Computed values

ZrHf3CN3 (Pmm2), -2% (001) biaxial strain by GGA-PBEsol -> lattice parameter a 3.146 Å, cell length b 4.436 Å, lattice parameter c 6.514 Å, theoretical density 12.44 g/cm^3, mean nearest-neighbor separation 2.218 Å, shortest bond length from Zr to its first coordination sphere 2.218 Å
HfZr2Ni3 (Amm2), +1.2% uniaxial strain along [100] by GGA-PBE -> V/N 16.6 Å³/atom
PdCl2 (Pnnm) by GGA-PBEsol -> V/N 25.0 Å³/atom [experiment: volume 23.33 Å³/atom (diffraction)]
VGaS2Se2 (P-4m2), -4.5% (001) biaxial strain by PBE+D3(BJ) -> lattice parameter a 3.369 Å, lattice parameter c 11.71 Å, theoretical density 4.282 g/cm^3, mean nearest-neighbor separation 2.293 Å, shortest bond length from Ga to its first coordination sphere 2.384 Å, maximum distance from Ga to its first-shell neighbors 2.384 Å